Crystal  Symmetry  Case  experiment  Method  Remark  Volume per atom [Å³/atom]
ZrGeO4 (zirconium germanate)  Cmmm  -  ZrGeO4 (I41/a): volume = 10.41 Å³/atom (diffraction)  r²SCAN  -  11.1
Ba1 Ga2 O8 Si2  P-3  -  Ba1 Ga2 O8 Si2 (C2/c): volume = 14.71 Å³/atom (diffraction)  GGA-PBEsol  -  15.2
Al1 Tc2  I4/mmm  uniaxially strained by -0.75% along [001]  -  optB88-vdW  -  14.3
Cd1 Mn1 S2  C2/m  (001) plane strained biaxially by +3%  -  GGA-PBE  -  19.9
Ge1 Pb2 S3  P-3m1  (0001) plane strained biaxially by +1.2%  -  GGA-PBE  -  24.9
CdZnTe2  P3m1  -  -  PET-OMat-S (machine-learned potential)  -  32.9
Cd2 Gd1 Ni4  I4/mcm  -  -  PBE+U  -  16.6
InGaSe2  P63mc  -  -  PBE+D3  -  27.5
Ba2 O9 Pb1 Sn3  P4/mmm  uniaxially strained by +1% along [100]  -  GGA-PBE  -  14.5
Ba3 N1  P63/mcm  uniaxially strained by -0.5% along [0001]  -  PET-OMat-S (machine-learned potential)  -  45.5
Co3 Rh1  P-6m2  -  -  GGA-PBE  -  12.0
Al1 Rh2  I4/mmm  -  -  GGA-PBE  -  13.9
C14 Ge1 Sn1  P-4m2  -  -  RPBE+D3  -  7.7
Si1 Sn1  Fm-3m  -  -  GFN1-xTB (tight binding)  -  19.6
As6 H12 O4 Pd1  C2/m  -  -  rev-vdW-DF2  doubtful: two programs disagree under rev-vdW-DF2  14.4
C (carbon)  R-3m  uniaxially strained by +0.5% along [1-100]  unstrained C (Fd-3m): volume = 5.67 Å³/atom (293 K, diffraction)  vdW-DF2  -  9.3